Calculated properties

InSb / PET-MAD-S 1.6 (machine-learned potential) (remark: without LO-TO splitting) / highest optical phonon frequency at Γ: 176 cm^-1; vs experiment: highest zone-centre phonon 179.5 cm⁻¹ (300 K, THz-TDS and far-FTIR reflectivity)
LaMn2Rh (space group Ama2) / PBE / mean atomic volume: 18.5 Å³ per atom
WMoSe4, sheet, +2% biaxial strain in its plane / PBEsol / strain energy: 10.38 meV/atom / mean normal membrane stress (tension positive): 2.730 N/m
CuCrO2 (space group No. 12) / PBEsol / unit-cell edge length a: 4.931 Å / cell parameter along the b axis: 2.959 Å / c: 5.962 Å / ρ: 5.835 g cm⁻³ / mean nearest-neighbor separation: 1.872 Å / lattice parameter β (conventional cell): 105.1 °
Fe3Co3Si2 (space group No. 160), +1% equibiaxial strain in (0001) / LDA / unit-cell edge length a: 3.918 Å / c: 18.90 Å / ρ: 7.939 g cm⁻³ / mean nearest-neighbor separation: 2.358 Å / minimum first-shell distance around Co: 2.348 Å / longest Co–neighbour distance in the first coordination sphere: 2.407 Å
Li2TaNbO6 (space group P4/m), at 20 GPa / MS2 (remark: doubtful) / hole effective mass (harmonic mean over directions): 0.728 m₀
ZrTi3Si2Ge2 (space group Pmmm) / PET-MAD-S 1.6 (machine-learned potential) / mean atomic volume: 16.1 Å³ per atom
cubic perovskite CsSnBr3, +2% strain along [110], no Poisson relaxation / WC / hole effective mass (harmonic mean over directions): 0.071 m₀